{"compound": "Sn2ZrHfPb4O12", "space_group": "Amm2", "system": "biaxial ε∥ = +0.5%, (100) plane", "method": "PET-OMAD-S (machine-learned potential)", "volume per atom [A^3/atom]": 14.1}
{"compound": "spinel magnesium chromite", "system": "-1.6% [111] uniaxial strain", "experiment": "unstrained MgCr2O4 (Fd-3m): volume = 10.33 Å³/atom (diffraction)", "method": "DFT-PBEsol", "remark": "not the ground state", "volume per atom [A^3/atom]": 10.2}
{"compound": "Li2NbSe2", "space_group": "P-4m2", "system": "+0.8% biaxial strain in the (001) plane", "method": "BLYP", "near-Fermi-level density of states (DOS, window half-width ≈ 0.2 eV) [states/eV per atom]": 0.906, "strain energy per atom [meV atom⁻¹]": 0.465, "mean biaxial stress (tension positive) [GPa]": 0.438}
{"compound": "marcasite-type RuSb2", "space_group": "Pnnm", "system": "+1.5% biaxial strain in the (100) plane, other dimensions held", "experiment": "unstrained RuSb2 (orthorhombic marcasite-type, Pnnm): smallest direct gap = 0.79 eV (single crystal, along c, infrared reflectivity)", "method": "PBE+D2", "remark": "doubtful: the gap is so narrow that the bands may be crossed or inverted", "calculated smallest direct gap [eV]": 0.499}
{"compound": "Al3Ga2ScN6", "space_group": "P3m1", "method": "DFT-PBE", "elastic stiffness coefficient c13 [GPa]": 96.33, "elastic stiffness coefficient c33 [GPa]": 322.1, "elastic stiffness coefficient c44 [GPa]": 66.52, "Poisson's ratio (Voigt–Reuss–Hill average)": 0.284, "longitudinal sound velocity vl (polycrystalline) [km/s]": 8.369, "shear sound speed (polycrystalline) [km/s]": 4.600}
{"compound": "TaAlLi4O6", "space_group": "Amm2", "system": "biaxial ε∥ = -1.5%, (100) plane", "method": "DFT-PBEsol", "volume per atom [A^3/atom]": 10.3}
{"compound": "Ni2Pt3MnFe2", "space_group": "Cmmm", "method": "LDA (VWN)", "near-Fermi-level density of states (DOS, window half-width ≈ 0.2 eV) [states/eV per atom]": 1.042, "spin polarization ratio near the Fermi energy [%]": -17.92, "maximum local spin moment [Bohr magnetons]": 2.986}
{"compound": "AlInP2", "space_group": "P3m1", "system": "under biaxial strain of +1% in the (0001) plane, other dimensions fixed", "method": "DFT-PBE", "remark": "without LO-TO splitting", "maximum zone-center phonon frequency (no LO-TO splitting) [cm-1]": 415}
{"compound": "NbCuAg2O4", "space_group": "P-6m2", "method": "MACE-MPA-0 (machine-learned potential)", "remark": "without LO-TO splitting", "maximum zone-center phonon frequency (no LO-TO splitting) [cm-1]": 681}
{"compound": "Mo3Ti3Si4", "space_group": "Amm2", "method": "PET-MAD-S 1.6 (machine-learned potential)", "formation enthalpy [eV/atom]": -0.65}
{"compound": "magnesium aluminate spinel", "space_group": "Fd-3m", "system": "biaxial ε∥ = -1%, (001) plane", "method": "HSE06@PBE", "calculated smallest direct gap [eV]": 7.158}
{"compound": "AlYLa2O6", "space_group": "P3m1", "method": "MACE-MPA-0 (machine-learned potential)", "frequency of the lowest Γ-point optical mode (negative values denote imaginary frequencies) [cm-1]": -186.2}
{"compound": "MoSSe", "space_group": "P-6m2", "system": "biaxial ε∥ = -1.5%, (0001) plane", "method": "PBE+D3(BJ)", "reciprocal of the direction-averaged inverse hole effective mass [mₑ]": 0.885, "strain energy per atom [meV atom⁻¹]": 7.093, "mean biaxial stress (tension positive) [GPa]": -3.983}
{"compound": "ZrSSe", "space_group": "P3m1", "method": "PBE+D3(BJ)", "volume per atom [A^3/atom]": 23.1}
{"compound": "W6Nb", "space_group": "Fmmm", "system": "+1% [001] uniaxial strain", "method": "DFT-PBE", "near-Fermi-level density of states (DOS, window half-width ≈ 0.2 eV) [states/eV per atom]": 0.418, "strain energy per atom [meV atom⁻¹]": 1.720, "applied uniaxial stress (σ > 0 for tension) [GPa]": 3.361}
{"compound": "half-Heusler ScAuSn", "space_group": "F-43m", "system": "+3% uniaxial strain along [001], other dimensions held", "method": "GW (G0W0 from PBE)", "remark": "doubtful: the gap is so narrow that the bands may be crossed or inverted", "calculated Eg [eV]": 0.04}